How well do first-principles methods describe LiNiPO4 (Pnma)?

Volume
- calculated, DFT-LDA: 9.22 Å³/atom
- calculated, DFT (PBEsol): 9.65 Å³/atom
- calculated, PBE+U: 10.11 Å³/atom
- calculated, PBE0: 9.83 Å³/atom
- calculated, vdW-DF2: 10.51 Å³/atom
- calculated, vdW-DF3-opt2: 9.75 Å³/atom
- calculated, RPBE: 10.54 Å³/atom
- calculated, LAK: 9.98 Å³/atom
- calculated, rVV10: 10.06 Å³/atom
- calculated, r2SCAN meta-GGA: 9.75 Å³/atom
- calculated, DFT (PBE): 10.1 Å³/atom
- calculated, B3LYP: 10.08 Å³/atom
- calculated, HSE06 hybrid DFT: 9.84 Å³/atom
- calculated, r2SCAN0: 9.64 Å³/atom
- lab: 9.81 Å³/atom (diffraction)

Band gap
- calculated, vdW-DF3-opt2: 1.32 eV
- calculated, DFT-LDA: 0.96 eV
- calculated, rVV10: 1.57 eV
- calculated, r2SCAN+D3: 2.97 eV
- calculated, DFT (PBE): 1.44 eV
- calculated, HSE06 hybrid DFT: 5.51 eV
- calculated, BLYP: 1.45 eV
- calculated, B3LYP: 5.22 eV
- calculated, r2SCAN+rVV10: 2.96 eV
- calculated, DFT (PBEsol): 1.25 eV
- calculated, PBE0: 6.31 eV
- calculated, r2SCAN+U: 4.31 eV
- calculated, r2SCAN meta-GGA: 2.95 eV
- calculated, HSEsol: 5.37 eV
- lab: 5.1 eV (optical gap, powder, main absorption edge in diffuse reflectance)

Bulk modulus
- calculated, r2SCAN+U: 111 GPa
- calculated, r2SCAN+rVV10: 116 GPa
- lab: 94 GPa (powder, synchrotron XRD in a diamond anvil cell to 39.7 GPa)